{"formula": "Mg3ZnO4", "sg": "P4/mmm", "case": "at 2.5 GPa", "xc": "r²SCAN", "calculated smallest direct gap [eV]": 4.402}
{"formula": "BN", "sg": "P-6m2, #187", "case": "+3% biaxial strain parallel to (0001), zero out-of-plane strain", "xc": "GFN1-xTB (tight binding)", "calculated smallest direct gap [eV]": 3.746, "lab value": "BN (hexagonal (h-BN), P63/mmc): smallest direct gap = 6.45 eV (film, doped, 300 K, photocurrent excitation spectroscopy)"}
{"formula": "Ba2BiTaO6", "sg": "C2/m", "xc": "r2SCAN+D3(BJ)-ATM", "calculated smallest direct gap [eV]": 2.870, "lab value": "Ba2BiTaO6 (R-3): band gap = 3.2 eV (film, 40 nm, optical absorption)"}
{"formula": "zinc-blende AlP", "xc": "HSE03", "calculated smallest direct gap [eV]": 3.782, "lab value": "smallest direct gap = 3.62 eV (zincblende, 298 K)"}
{"formula": "beta-HfMo₂O₈", "sg": "C2/c, #15", "case": "-1% equibiaxial strain in (001)", "xc": "GGA-PBE", "calculated smallest direct gap [eV]": 2.901}
{"formula": "zirconium oxide (ZrO₂)", "sg": "Pbcn, #60", "xc": "GGA-PBEsol", "calculated smallest direct gap [eV]": 3.756, "lab value": "ZrO2 (monoclinic, P21/c): smallest direct gap = 5.3 eV (electron energy loss spectroscopy)"}
{"formula": "lithium indium telluride (LiInTe₂)", "sg": "I4/mcm, #140", "xc": "HSE06+D3(BJ)", "calculated smallest direct gap [eV]": 1.325, "lab value": "LiInTe2 (tetragonal, I-42d): band gap = 1.5 eV (direct)"}
{"formula": "ZrGeSi₂O₈", "sg": "C2, #5", "xc": "HSE06@PBE", "calculated smallest direct gap [eV]": 6.342}
{"formula": "tin sulfide (SnS)", "case": "atomically thin sheet", "xc": "GGA-PBE", "calculated smallest direct gap [eV]": 1.323}
{"formula": "ordered Cd₀.₂₅Hg₀.₇₅S₀.₂₅Te₀.₇₅", "sg": "Pmm2, #25", "case": "uniaxial strain ∥ [100]: +2.25%", "xc": "LDA", "remark": "doubtful: the gap is so narrow that the bands may be crossed or inverted", "calculated smallest direct gap [eV]": 0.021}
{"formula": "sodium platinum hydride (Na₂PtH₆)", "sg": "Fm-3m, #225", "xc": "HSE06@PBE", "calculated smallest direct gap [eV]": 5.300}
{"formula": "cubic WO₃", "xc": "GW (G₀W₀@PBE)", "calculated smallest direct gap [eV]": 2.209, "lab value": "WO3 (P21/c): smallest direct gap = 3.5 eV (direct optical gap, photoelectrochemical)"}
{"formula": "rhombohedral LaAlO3", "sg": "R-3c", "case": "at 2 GPa", "xc": "GGA-PBEsol", "calculated smallest direct gap [eV]": 3.954, "lab value": "LaAlO3 (R-3c) at ambient pressure: band gap = 5.6 eV (single crystal, optical measurement)"}
{"formula": "ordered Sn₀.₅Si₀.₅C", "sg": "P3m1, #156", "case": "-2.4% equibiaxial strain in (0001)", "xc": "HSE", "calculated smallest direct gap [eV]": 2.260}
{"formula": "scandium aluminum nitride (ScAl₂N₃)", "sg": "P6₃mc, #186", "xc": "GGA-PBEsol", "calculated smallest direct gap [eV]": 3.194}
{"formula": "ordered BiSbSe₀.₅Te₂.₅", "case": "atomically thin sheet, +3% uniaxial strain along the shortest lattice vector, other dimensions fixed", "xc": "HSE06+D3(BJ)", "calculated smallest direct gap [eV]": 1.213}
{"formula": "Y2Se3", "case": "sheet", "xc": "HSE06@PBE", "calculated smallest direct gap [eV]": 3.506}
{"formula": "AlB₂N₃", "sg": "Cmc2₁, #36", "case": "+0.8% equibiaxial strain in (010)", "xc": "GGA-PBE", "calculated smallest direct gap [eV]": 4.577}
{"formula": "Sn3S2Se4", "sg": "C2/m", "xc": "PBE0@PBE", "calculated smallest direct gap [eV]": 1.979}
{"formula": "lead tin telluride (Pb₄SnTe₅)", "sg": "I4/mmm, #139", "xc": "HSEsol", "calculated smallest direct gap [eV]": 0.693, "lab value": "Pb0.8Sn0.2Te (alloy, Fm-3m): band gap = 0.21 eV (300 K, p-type, electrolyte contact, near-surface region, capacitance-voltage extrapolation)"}
{"formula": "lead titanium tin oxide (Pb₂TiSnO₆)", "sg": "I4mm, #107", "xc": "LDA", "calculated smallest direct gap [eV]": 2.484}
{"formula": "potassium sulfide (K₂S₃)", "sg": "Cmc2₁, #36", "xc": "PBE+D3", "calculated smallest direct gap [eV]": 1.376}
{"formula": "zinc-blende CuCl", "sg": "F-43m", "xc": "r²SCAN", "calculated smallest direct gap [eV]": 1.133, "lab value": "band gap = 3.4 eV (direct)"}
{"formula": "corundum-type In₂O₃", "case": "uniaxial strain ∥ [0001]: -3%", "xc": "PBE0@PBE", "calculated smallest direct gap [eV]": 3.478, "lab value": "unstrained In2O3 (Ia-3): band gap = 2.7 eV"}
{"formula": "Ni₂AsBr", "sg": "P-4m2, #115", "xc": "HSE", "calculated smallest direct gap [eV]": 1.006}
{"formula": "ordered Hf₀.₂₅Zr₀.₇₅S₂", "sg": "Pmm2, #25", "xc": "GGA-PBEsol", "calculated smallest direct gap [eV]": 0.887}
{"formula": "cubic GaN", "case": "uniaxial strain ∥ [111]: +1%", "xc": "PBE0@PBE", "calculated smallest direct gap [eV]": 3.575, "lab value": "unstrained GaN (zincblende, F-43m): band gap = 3.24 eV (300 K, direct)"}
{"formula": "Hf₂S₃O", "sg": "P2₁, #4", "case": "+2.4% biaxial strain parallel to (001), zero out-of-plane strain", "xc": "HSE06@PBE", "calculated smallest direct gap [eV]": 2.671}
{"formula": "aluminum sulfide (Al₂S₃)", "sg": "R3, #146", "xc": "GW (G₀W₀@PBE)", "calculated smallest direct gap [eV]": 3.535, "lab value": "Al2S3 (α, P61): band gap = 4.1 eV (300 K)"}
{"formula": "SiV₂MoO₁₀", "case": "atomically thin sheet", "xc": "GGA-PBEsol", "calculated smallest direct gap [eV]": 1.982}
{"formula": "ordered Hf₀.₅Zr₀.₅SSe", "sg": "P3m1, #156", "case": "+2.4% equibiaxial strain in (0001)", "xc": "PBE+D3(BJ)", "calculated smallest direct gap [eV]": 1.053}
{"formula": "ordered WS₁.₂₅Se₀.₇₅", "sg": "P3m1, #156", "xc": "HSE06@PBE", "calculated smallest direct gap [eV]": 1.478}